Simulation summary

At the evGW0@PBEsol level, Li2InGaSe4 (space group I-42m) shows a calculated minimum direct energy gap of 1.855 eV. At the HSE06 hybrid DFT level, NaAu3ZrSe2S2 (space group Cmm2) (in the unit cell of NaAg3ZrSe2S2) shows a calculated minimum direct energy gap of 1.248 eV and a median ħω of optical transitions of 5.039 eV. According to PBE0@PBE, α-Li3Sb (+1.2% equibiaxial strain in (0001)) has a calculated minimum direct energy gap of 3.110 eV. As measured, Li3Sb (Fm-3m) has a smallest direct gap of 3.1 eV (film, optical). According to HSE06 hybrid DFT, Ag3Cd2AsO6 (space group C2/m) ([010], [100] shear strain component = +2.4%) has a calculated minimum direct energy gap of 1.428 eV, a strain energy of 1.098 meV atom⁻¹ and a shearing stress (τ) of 1.036 GPa. According to DFT (PBEsol), Tl2SeCl4Br2 (space group I4/mmm) (+3% equibiaxial strain in (001)) has a calculated minimum direct energy gap of 2.225 eV. According to HSE06+D3, CdI2-type SiS2 (space group P-3m1) (+6.75% shear strain between [0001] and [11-20]) has a calculated minimum direct energy gap of 2.840 eV, a hole effective mass (harmonic mean over directions) of 0.494 m_0, a strain energy of 1.569 meV atom⁻¹ and a shearing stress (τ) of 0.412 GPa. At the r2SCAN meta-GGA level, CuGaSnSe4 (space group I-4) (-1% biaxial strain in the (001) plane) shows a calculated minimum direct energy gap of 0.772 eV. According to evGW0@r²SCAN, AlNbO4 (space group P21212) has a calculated minimum direct energy gap of 4.481 eV. According to AM05, Pb2ZrSnO6 (space group Pmm2) has a calculated minimum direct energy gap of 2.809 eV. At the HSE06 hybrid DFT level, GeC (space group R3m) shows a calculated minimum direct energy gap of 4.300 eV. At the HSE06 hybrid DFT level, BaAs2O6 (space group C2/c) (-1.5% [001] uniaxial strain) shows a calculated minimum direct energy gap of 5.093 eV, a strain energy of 1.548 meV atom⁻¹ and an axial stress under uniaxial loading (tensile positive) of -2.196 GPa. According to evGW@r²SCAN, LaScWO6 (space group P312) (in the unit cell of LaAlWO6) has a calculated minimum direct energy gap of 5.992 eV. According to vdW-DF2, RbCdInI4Br2 (space group C2) (-0.75% equibiaxial strain in (001)) (remark: doubtful: it relaxed to a cell whose proportions differ from the given one's by over 8%) has a calculated minimum direct energy gap of 1.357 eV. According to HSE06 hybrid DFT, Ba4PBiSe (space group I4mm) has a calculated minimum direct energy gap of 0.810 eV and a hole effective mass (harmonic mean over directions) of 0.626 m_0. According to HSE06 hybrid DFT, Zn3STe2 (space group P3m1) (-0.5% [1-100] uniaxial strain) has a calculated minimum direct energy gap of 1.194 eV, a hole effective mass (harmonic mean over directions) of 0.334 m_0, a strain energy of 0.181 meV atom⁻¹ and an axial stress under uniaxial loading (tensile positive) of -0.345 GPa. According to HSE06 hybrid DFT, C2H4N2NiSe4 (space group P21/c) has a calculated minimum direct energy gap of 2.689 eV and a hole effective mass (harmonic mean over directions) of 1.853 m_0. According to DFT (PBEsol), Y3Sc3In2N8 (space group P2/m) has a calculated minimum direct energy gap of 0.702 eV. According to HSE06@PBE, K2PtBr6 (space group P4/mnc) (+1.5% equibiaxial strain in (001)) has a calculated minimum direct energy gap of 2.339 eV. According to DD-RSH-CAM, Ta2SnO6 (space group C2/c) has a calculated minimum direct energy gap of 3.617 eV. According to DFT (PBEsol), GaNbO4 (space group Cmmm) has a calculated minimum direct energy gap of 1.586 eV. At the r²SCAN+D3(BJ) level, Li2TeI6 (space group R-3) shows a calculated minimum direct energy gap of 2.212 eV. According to HSE06 hybrid DFT, cubic inverse perovskite Ca3GeO has a calculated minimum direct energy gap of 0.528 eV and a median ħω of optical transitions of 3.173 eV. When Ca3GeO (Imma) is measured, the band gap is 0.8 eV (powder, diffuse reflectance). According to r2SCAN meta-GGA, Xe (space group Im-3m) has a calculated minimum direct energy gap of 6.920 eV. In experiments on Xe (solid, Fm-3m), the band gap is 9.28 eV (exciton absorption spectrum). At the B1WC level, chalcopyrite CuGaS2 (space group I-42d) (-1.2% equibiaxial strain in (110)) shows a calculated minimum direct energy gap of 2.070 eV. When unstrained CuGaS2 (chalcopyrite, I-42d) is measured, the band gap is 2.43 eV (300 K). At the HSEsol level, CsKCu2C4 (space group P4/mmm) (+1.5% equibiaxial strain in (001)) shows a calculated minimum direct energy gap of 3.094 eV. At the HSE06+D3(BJ) level, LiH4PCO3 (space group P21/c) (+2.4% [010] uniaxial strain) shows a calculated minimum direct energy gap of 7.731 eV, a hole effective mass (harmonic mean over directions) of 3.746 m_0, a strain energy of 0.722 meV atom⁻¹ and an axial stress under uniaxial loading (tensile positive) of 1.063 GPa. At the DD-RSH-CAM level, Rb2Al2Se3S (space group P1) (pressurized to 1 GPa) shows a calculated minimum direct energy gap of 4.861 eV. According to GW (G₀W₀@HSE06), C6H12S2 (space group P-1) (pressurized to 1.5 GPa) has a calculated minimum direct energy gap of 5.119 eV. At the r²SCAN+rVV10 level, CI2Se4 (space group Pna21) shows a calculated minimum direct energy gap of 1.855 eV. According to GW (G₀W₀@HSE06), SrSnHf2O6 (space group R3) has a calculated minimum direct energy gap of 4.804 eV. At the HSE06 hybrid DFT level, SrLu2HfO6 (space group R-3) (+2% equibiaxial strain in (0001)) shows a calculated minimum direct energy gap of 5.303 eV, a strain energy of 11.26 meV atom⁻¹ and an avg. in-plane stress (+ = tension) of 5.956 GPa. At the HSE06 hybrid DFT level, Ga2Al3N5 (space group C2/m) shows a calculated minimum direct energy gap of 4.219 eV. Experiment gives Al0.6Ga0.4N (alloy, wurtzite, P63mc) a band gap of 4.72 eV (film, 295 K, optical transmission).